rev-vdW-DF2 run on ScHSSe (Cmc2₁, no. 36) finished: atomic volume = 21.4 Å3/atom
HSE06 run on InI (Fm3̄m, no. 225) finished: atomic volume = 43.5 Å3/atom; vs measured: InI (Cmcm): volume 37.20 Å³/atom (diffraction)
revTPSS run on PbTa₂O₆ (P4/mmm, no. 123) finished: atomic volume = 14.0 Å3/atom
r2SCAN run on Ti5SnGa2O2 (Amm2) finished: atomic volume = 14.9 Å3/atom
PET-OMat-S (machine-learned potential) run on Fe₃Sn₂ (R3̄m, no. 166) finished: atomic volume = 16.2 Å3/atom
r2SCAN run on Ir₅Pt₃Ni₂ (Cm, no. 8), Cm site ordering, fraction of unlike pairs = 48% finished: atomic volume = 13.9 Å3/atom
MEAM (force field) run on Co₅Al (P6̄2m, no. 189), under 4 GPa finished: atomic volume = 11.4 Å3/atom
SOGGA11 run on Zr₂N₂Te (Immm, no. 71), under biaxial strain of +2% in the (001) plane finished: atomic volume = 19.8 Å3/atom
PBEsol run on MnV₂B₄ (Immm, no. 71) finished: atomic volume = 8.2 Å3/atom
r2SCAN+D3(BJ) run on chrysene (C₁₈H₁₂) finished: atomic volume = 9.2 Å3/atom; vs measured: volume 9.49 Å³/atom (125 K, diffraction)
PBEsol run on MgWMn₂B₄ (Pmmm, no. 47) finished: atomic volume = 9.5 Å3/atom
PET-OMat-S (machine-learned potential) run on HfTi3O8 (Cm) finished: atomic volume = 12.4 Å3/atom